DFT results

K4PdSe4 (Ama2) was studied in r²SCAN+rVV10, where its volume equals 33.8 Å³/atom. VWC2 (P63/mmc) was studied in r2SCAN, where its volume equals 9.8 Å³/atom. Within PBE, Lu2Ni3AlSi4 (Ibam) is found to have a volume of 15.0 Å³/atom. CaCO3 (P212121) was studied in PBE, where its volume equals 12.7 Å³/atom. In experiments on it, the volume is 12.11 Å³/atom (diffraction). Mn2OS (Pmc21) was studied in PBE, where its volume equals 15.9 Å³/atom. La2Cu6Al11 (R-3m) was studied in r2SCAN, where its volume equals 16.3 Å³/atom. tetragonal PbSnF4 (P4/nmm) was studied in HSE06, where its volume equals 17.3 Å³/atom. Y2Ni5Cu5 (Pmmm) was studied in r2SCAN, where its volume equals 13.8 Å³/atom. NaTiVO5 (Pmn21) was studied in r²SCAN+rVV10, where its volume equals 12.0 Å³/atom. NaMnBr4 (Fdd2) was studied in r²SCAN+U, where its volume equals 29.2 Å³/atom. Within r2SCAN, Rb2LiVO4 (I-4) is found to have a volume of 16.3 Å³/atom. When Rb2LiVO4 (Cmc21) is measured, the volume is 17.05 Å³/atom (diffraction). Within r2SCAN, Sc2VReC4 (P-6m2) is found to have a volume of 10.7 Å³/atom. Within r²SCAN+U, CoO2 (P-4m2) is found to have a volume of 22.3 Å³/atom. When CoO2 (Cm) is measured, the volume is 10.12 Å³/atom (diffraction). Within r2SCAN, Sm2Mg5Ni2Cd (P4/m) is found to have a volume of 21.3 Å³/atom. Within r2SCAN, ε-NbN is found to have a volume of 10.9 Å³/atom. Experiment gives NbN (Fm-3m) a volume of 10.50 Å³/atom (diffraction). Within r2SCAN, LaScGe (I4/mmm) is found to have a volume of 26.1 Å³/atom. Within r2SCAN, Ti4Ni3Pd (Amm2) is found to have a volume of 13.9 Å³/atom. Within r2SCAN, RuRhPt (I4mm) is found to have a volume of 14.2 Å³/atom. CuBS2 (Pmc21) was studied in r2SCAN, where its volume equals 14.1 Å³/atom. TaO2F (P3121) was studied in r²SCAN+rVV10, where its volume equals 14.8 Å³/atom. Within r2SCAN, KHg2 (P6/mmm) is found to have a volume of 31.0 Å³/atom. In the lab, KHg2 (Imma) shows a volume of 30.55 Å³/atom (diffraction). Within r²SCAN+rVV10, LiFeSe2 (Pna21) is found to have a volume of 22.8 Å³/atom. Within r²SCAN+U, CoFe2HfO6 (R3) is found to have a volume of 10.8 Å³/atom. alpha-Mg3Sb2 was studied in HSEsol, where its volume equals 25.6 Å³/atom. Experiment gives it a volume of 26.18 Å³/atom (diffraction).